| compound | symmetry | system | theory | result | experimental value |
|---|---|---|---|---|---|
| SnPt2S4Se2 | P3m1 | +1.5% biaxial strain in the (0001) plane, other dimensions held | r2SCANh | calculated smallest direct gap 1.597 eV | - |
| Pb₄SnSTe₄ | I4/mmm, tetragonal | uniaxial strain ∥ [001]: -0.8% | PBEsol | calculated smallest direct gap 0.196 eV | - |
| TiRuAl2 | F-43m | - | GW (G0W0@HSE06) | calculated smallest direct gap 0.663 eV | - |
| Cd₂Hg₂ZnSe₅ | I-4m2, tetragonal | uniaxial strain ∥ [001]: +2% | B1WC | calculated smallest direct gap 0.616 eV | - |
| CuAl₂PSe₂ | I-4m2, tetragonal | - | HSE06 | calculated smallest direct gap 2.114 eV | - |
| C12H10Cl2HgN2O4 | P-1 | -3% biaxial strain in the (001) plane | HSE06+D3 | calculated smallest direct gap 3.710 eV | - |
| Zr₂TiS₃Se₃ | R3, rhombohedral | - | r2SCAN | calculated smallest direct gap 0.976 eV | - |
| Mg₂ZnBN₃ | P6₃/mmc, hexagonal | - | AM05 | calculated smallest direct gap 0.982 eV | - |
| Li₂BeSiTe₄ | P1, triclinic | - | PBEsol | calculated smallest direct gap 0.670 eV | - |
| C₂H₆Zn | P2₁/c, monoclinic | at 2 gigapascals | HSE06+D3(BJ) | calculated smallest direct gap 5.503 eV | - |
| chalcostibite CuSbS₂ | - | at 3 gigapascals | AK13 | calculated smallest direct gap 1.412 eV | CuSbS2 (Pnma) at ambient pressure: smallest direct gap = 1.45 eV (powder, diffuse reflectance) |
| LaKSeTe | R3m, rhombohedral | same cell size and shape as LaTlSeTe | r2SCAN | calculated smallest direct gap 2.548 eV | - |
| ScBiO3 | Cc | at 5 GPa | HSE06 | calculated smallest direct gap 3.824 eV | - |
| SrCa₂NP | P4/mmm, tetragonal | - | HSEsol | calculated smallest direct gap 1.116 eV | - |
| MgAg2F12 | P-4m2 | - | LDA | calculated smallest direct gap 0.637 eV | - |
| Cd2Zn4STe2Se3 | Cm | - | B1WC | calculated smallest direct gap 1.687 eV | - |
| Cs₃Cl₂Br | P-6m2, hexagonal | uniaxial strain ∥ [0001]: +1.6% | HSE06@PBE | calculated smallest direct gap 5.629 eV | - |
| TiSn₂S₃Se₃ | R3, rhombohedral | uniaxial strain ∥ [11-20]: -2% | HSE06+D3 | calculated smallest direct gap 1.217 eV; E_strain 3.188 meV atom⁻¹; stress along the uniaxial loading direction (positive for tension) -2.021 GPa | - |
| ScNbF₈ | Amm2, orthorhombic | - | DD-RSH-CAM | calculated smallest direct gap 9.467 eV; median energy of optical excitations 15.35 eV | - |
| SeF₆ | Im-3m, cubic | at 6 gigapascals | RS-DDH | calculated smallest direct gap 10.24 eV | - |
| TiSiO₄ | Cmmm, orthorhombic | - | HSE06 | calculated smallest direct gap 2.695 eV | - |
| HfZr₂Ti₂O₁₀ | R3m, rhombohedral | - | r2SCAN | calculated smallest direct gap 2.202 eV | - |
| Ti₂ZrSnS₈ | P2/m, monoclinic | same cell size and shape as Hf₂ZrSnS₈ | HSE06 | calculated smallest direct gap 1.142 eV | - |
| Sr₂Al₂O₅ | P4/mmm, tetragonal | - | HSE06 | calculated smallest direct gap 3.401 eV; median energy of optical excitations 12.35 eV | - |